DFT results

Q: What does r2SCAN meta-GGA give for D024 TiPd3 [P63/mmc]?
A: The formation energy is -0.66 eV/atom.
In experiments on TiPd3 (P63/mmc), the formation enthalpy is -0.674 eV per atom.

Q: What does Boltzmann equation in r2SCAN, with Hg's mass set to 112.4 give for Hg2GeSiP4 [I-4] (temperature: 300, mass of: Hg, mass: 112.4)?
A: The mean lattice thermal conductivity at 300 K by the Boltzmann equation in r2SCAN, with one element's mass changed is 3.59 W/(m K), the lattice thermal conductivity in its best direction at 300 K by the Boltzmann equation in r2SCAN, with one element's mass changed is 3.73 W/(m K), the lattice thermal conductivity in its worst direction at 300 K by the Boltzmann equation in r2SCAN, with one element's mass changed is 3.31 W/(m K), the ratio of the best direction's lattice thermal conductivity to the worst's at 300 K by the Boltzmann equation in r2SCAN, with one element's mass changed is 1.13, the mean lattice thermal conductivity with one isotope of each element at 300 K by the Boltzmann equation in r2SCAN, with one element's mass changed is 3.62 W/(m K) and the mean width of the phonons, as a share of their frequency, at 300 K by the Boltzmann equation in r2SCAN, with one element's mass changed is 1.69 %.

Q: What does HSE06 hybrid DFT give for TlAgCdTe3 [Cm]?
A: The calculated least direct gap is 0.24 eV and the calculated band gap with spin-orbit coupling is 0.00 eV.

Q: What does r2SCAN meta-GGA give for Gd3SbO3(60-1) [No. 12] (remark: perhaps lowered by a distortion)?
A: The surface energy is 0.99 J/m2.

Q: What does rev-vdW-DF2 give for Ta3AlC2 MAX phase?
A: The volume is 13.2 Å³/atom.
As measured, Ta3AlC2 (P63/mmc) has a volume of 13.18 Å³/atom (293 K, diffraction).

Task: estimate the DFT (PBEsol) result for Li2ZrWO6 [No. 146].
Answer: magnetic moment 0.00 μB/atom

Q: What does r2SCAN meta-GGA give for NbNi2B2 [No. 139]?
A: The volume is 9.7 Å³/atom.

Task: estimate the r2SCAN meta-GGA result for Sc2Cu17(10-10) [No. 194].
Answer: surface energy 1.55 J/m2

Task: estimate the HSE06 hybrid DFT result for rutile stannic oxide [No. 136].
Answer: formation energy -1.69 eV/atom
In the lab, SnO2 (P42/mnm) shows a formation enthalpy of -577.6 kJ/mol (298 K).

Q: What does r2SCAN meta-GGA give for Sr3Bi2O [No. 63]?
A: The formation energy is -1.64 eV/atom.

Task: estimate the r2SCAN meta-GGA result for Fe4Ni5Zn [No. 47].
Answer: calculated band gap 0.00 eV

Q: What does r2SCAN meta-GGA give for La4Fe3IrSi4 [No. 115]?
A: The magnetic moment is 0.01 μB/atom.

Q: What does r2SCAN meta-GGA give for double perovskite La2MgMnO6?
A: The magnetic moment is 0.00 μB/atom.

Task: estimate the DD-r2SCANH with spin-orbit coupling result for double perovskite Ca2ScTaO6.
Answer: excess of the least direct gap over the band gap by DD-r2SCANH 0.00 eV

Q: What does HSE06 hybrid DFT give for Sr3GaP3 [No. 64]?
A: The calculated band gap is 1.38 eV.

Q: What does HSE06 hybrid DFT give for Cu3Se2S [No. 63]?
A: The calculated band gap is 0.00 eV.